First-principles data

Crystal	Space group	Case	Functional	Remark	Result	experiment
CuPt-ordered GaAlAs2(11-20) slab	-	t_film = 6.0 Å	r2SCAN+rVV10	doubtful: it includes the strain energy of another functional's geometry	surface formation energy 0.96 J m-2	-
orthorhombic W2GeSi3	#39	-	r2SCAN+rVV10	-	electronic density of states near the Fermi level (within about 0.4 eV) 0.107 states/eV per atom	-
θ-tantalum mononitride(11-20) slab	-	t_film = 7.4 Å	r2SCAN+SOC	doubtful: it includes the strain energy of another functional's geometry	surface formation energy 3.43 J m-2	-
InGaSSe	R3m	sheet, 2 layers	PBE0@PBE	-	calculated band gap Eg 2.58 eV	-
trigonal tellurium(0001) slab	#152	t_film = 15.9 Å	HSE06	-	work function Φ 4.57 eV	Te (hexagonal, P3121): work function = 4.95 eV
Si2CGe	Pmm2	neutral Si vacancy (next to 2 C), 32-atom cell	GFN1-xTB (tight binding)	-	electronic density of states near the Fermi level (within about 0.4 eV) 0.256 states/eV per atom	-
rhombohedral Zn2Ga3AlO8	#166	neutral zinc monovacancy, 28-atom supercell, referenced to the pure elements	SevenNet-0+D3(BJ) (machine-learned potential)	-	formation enthalpy 6.45 eV	-
trigonal Sc2O3 (scandium(III) oxide)	#164	(0001) surface, t_film = 5.5 Å	PBEsol	-	ionization potential (IP) 7.11 eV	-
tetragonal Ta3Ga2	#127	-	PET-OMAD-S (machine-learned potential)	-	ΔHf -0.33 eV/atom	-
cubic NaLi3F4	#221	-	PBEsol	doubtful	static relative permittivity 25.6	-
zinc blende ZnS	-	-	revPBE+D3(BJ)	-	average volume per atom 19.1 Å3/atom	volume = 19.84 Å³/atom (diffraction)
chalcopyrite copper gallium selenide	-	-	PET-OMAD-S (machine-learned potential)	-	average volume per atom 21.5 Å3/atom	volume = 21.76 Å³/atom (293 K, diffraction)